Calculated properties

Crystal, Symmetry, Case, Functional, Remark, Result, experiment
Sr2TeS, P4/mmm, -, PET-OMAD-S (machine-learned potential), -, shear sound speed (polycrystalline) 2.443 km s⁻¹; Debye temperature ΘD from the average sound velocity 255.7 K, -
cubic BN, F-43m, -, BLYP, -, volume per atom 6 Å3/atom, volume = 5.91 Å³/atom (diffraction)
cubic Na2Te, Fm-3m, -, PBEsol, -, "frequency of the lowest Γ-point optical mode (negative values denote imaginary frequencies) 137.5 cm⁻¹; one-third of the trace of the high-frequency dielectric tensor 4.374; lattice thermal conductivity at 300 K, averaged over x, y and z 3.450 W/mK; Tr(κL)/3 at 300 K with zero isotopic mass variance 3.482 W/mK; long-wavelength refractive index n∞ averaged over polarisation directions 2.091; birefringence (ne − no) 0.000", -
Pt2Si, I4/mmm, +1.5% uniaxial strain along [100], PBEsol, -, "average DOS within approximately ±0.2 eV of the Fermi level 0.259 states/eV per atom; Fermi-surface average of vF 10.09 10⁵ m/s; orientationally averaged unscreened plasma frequency 7.177 eV; product of resistivity and electron mean free path, averaged over directions 10.81 10⁻¹⁶ Ω m²; E_strain 1.904 meV atom⁻¹; uniaxial stress (+ tensile, − compressive) 2.531 GPa", -
tetragonal AgAl3, I4/mmm, -, PBEsol, -, average DOS within approximately ±0.2 eV of the Fermi level 0.329 states/eV per atom; Fermi-surface average of vF 13.33 10⁵ m/s; G_VRH 25.79 GPa; VRH Young's modulus 70.74 GPa; c11 154.3 GPa; c12 64.76 GPa, -
trigonal CaAs2O6, P-31m, -, WC, doubtful: it includes the strain energy of another functional's geometry, formation energy -1.8 eV per atom, -
trigonal TaWMoAs3, P3m1, -, PBEsol, -, formation energy -0.3 eV per atom, -
Ru3Al, Fm-3m, on the lattice of Cu3Al, PBEsol, -, magnetic moment per atom 0.0 μ_B/atom, -
tetragonal BaHI, P4/nmm, -, HSE06@PBE, -, theoretical lowest direct bandgap 3.432 eV, -
hexagonal RuAl, P-6m2, with the lattice vectors of RuCu, r2SCAN, -, frequency of the lowest Γ-point optical mode (negative values denote imaginary frequencies) 183.3 cm⁻¹; phonon-limited basal-plane resistivity at 300 K 17.67 μΩ-cm; phonon-limited electrical resistivity ρc at 300 K 6.011 μΩ-cm; λ 0.620; mean free path le of conduction electrons at 300 K 5.404 nm, "unstrained RuAl (Pm-3m): resistivity = 14.3 μΩ cm (polycrystal, 300 K, van der Pauw)"
zinc-blende GaP, F-43m, at 1 GPa, PBE0@PBE, -, theoretical bandgap 2.9 eV, GaP (F-43m): band gap = 2.3 eV (p-type)
hexagonal Al2CGe, P6_3/mmc, -, r2SCAN, -, frequency of the lowest Γ-point optical mode (negative values denote imaginary frequencies) 61.16 cm⁻¹, -
3C-SiC, F-43m, uniaxially strained by +1% along [110], PBEsol, -, "νH 0.166; speed of sound (longitudinal, polycrystalline) 12.04 km s⁻¹; shear sound speed (polycrystalline) 7.619 km s⁻¹; Debye temperature ΘD from the average sound velocity 1143 K", "unstrained SiC (3C, F-43m): Debye temperature = 1200 K (300 K); unstrained SiC (cubic, F-43m): longitudinal speed of sound = 11.2 km/s; unstrained SiC (phase not stated): transverse speed of sound = 7.5 km/s (ceramic, 298 K, hot-pressed); unstrained SiC (β, F-43m): Poisson's ratio = 0.19"
hexagonal TiAgAl2, P-6m2, -, r2SCAN, -, formation energy -0.2 eV per atom, -
cubic Li2O, Fm-3m, "(001) in-plane biaxial strain of +2%, no out-of-plane cell relaxation", LDA, -, "hole effective mass (harmonic mean over directions) 1.314 mₑ; E_strain 4.061 meV atom⁻¹; average in-plane normal stress (+ tensile, − compressive) 4.727 GPa", -
cubic BaCl2, Fm-3m, with the lattice vectors of SrCl2, HSE06, -, theoretical bandgap 7.4 eV, -